Simulation summary

Formula; Space group; System; Functional; Remark; Result; experimental value
SrZn2; P6/mmm; -; r2SCAN+rVV10; -; density of states within about 0.4 eV of the Fermi level 0.665 states/eV per atom; -
Ca1 Sn2 (11-20) surface; R-3m, #166; 6.6-Å-thick slab; r²SCAN; -; surface energy 0.78 J/m2; -
FeCoSn4; I422; -; HSE06; -; net magnetic moment 0.61 μB/atom; -
Ba2Ge2As3P; C2; -; PBEsol; -; volume 27.1 Å³/atom; -
Sr2IrGe; Amm2; -; PBEsol; -; bulk modulus 46 GPa; -
Pt3 S8 V1; P-3m1, #164; substitutional Ta impurity at the Pt site (site 1 of 2), substitution level 1/9; rVV10; -; substitution energy -0.94 eV; -
C3 Ge3 Si4 Sn2; P1, #1; neutral Sn antisite on the Ge site (next to 3 Si and 1 Sn), 24-atom cell, chemical potentials of the pure elements; r2SCAN+SOC; doubtful: it includes the strain energy of another functional's geometry; formation energy 1.07 eV; -
AlB2-type vanadium diboride; -; substitutional Hf impurity at the vanadium site, substitution level 1/8; BEEF-vdW; -; density of states within about 0.4 eV of the Fermi level 0.421 states/eV per atom; -
ordered Ga0.4Al0.6P; Cm, #8; -; DD-r2SCANH; -; computed band gap 2.41 eV; -
K2 O6 Si2 Zn1; C2221, #20; substitutional F impurity at the O site (site 1 of 4), substitution level 1/24; HSE06; -; "computed widest gap near the Fermi level 5.331 eV; computed gap between filled and empty levels 0.000 eV"; -
Be1 N2 O1 Sr3 (110) surface; P4/mmm, #123; 10.6-Å-thick slab; MACE-MPA-0 (machine-learned potential); -; surface energy 0.54 J/m2; -
Cs1 Se8 Ti5; C2/m, #12; substitutional Bi impurity at the Se site (site 3 of 4), substitution level 1/16; BEEF-vdW; -; density of states within about 0.4 eV of the Fermi level 0.707 states/eV per atom; -
InBi (indium bismuthide); P4/nmm, #129; -; HSE06; doubtful: it includes the strain energy of another functional's geometry; formation energy -0.01 eV/atom; -
ordered Mg0.4Cd0.6Te; Cm, #8; neutral vacant Te site (site 2 of 5), simulation box of 30 atoms; evGW0@PBEsol; -; "computed widest gap near the Fermi level 2.453 eV; computed gap between filled and empty levels 2.453 eV"; Mg0.4Cd0.6Te (alloy, F-43m): band gap 2.35 eV (film, 5 K)
Al4 As1 Ga1 In3 Sb7; Pm, #6; -; LDA; doubtful: it includes the strain energy of another functional's geometry; formation energy -0.13 eV/atom; -
La1 Lu2 N6 Y3; C2, #5; -; r²SCAN; -; "density 7.810 g/cm³; mean distance to the nearest neighbour 2.393 Å; lattice constant a 6.032 Å; lattice constant b 10.44 Å; lattice constant c 6.010 Å; β of the conventional cell 109.4 °"; -